Simulation summary

cubic WC, -1% biaxial strain in the (110) plane / PBEsol / V/N: 10.1 A^3/atom; vs lab value: unstrained WC (P-6m2): volume 10.38 Å³/atom (diffraction)
Nb<sub>7</sub>MoN<sub>8</sub> [No. 25], +2.4% biaxial strain in the (010) plane / r²SCAN / V/N: 11.0 A^3/atom
VFeSi [F-43m] / PBEsol / V/N: 13.2 A^3/atom
In<sub>2</sub>GaAlO<sub>6</sub> [No. 8], -3% uniaxial strain along [010] / MACE-MPA-0+D3(BJ) (machine-learned potential) / V/N: 11.6 A^3/atom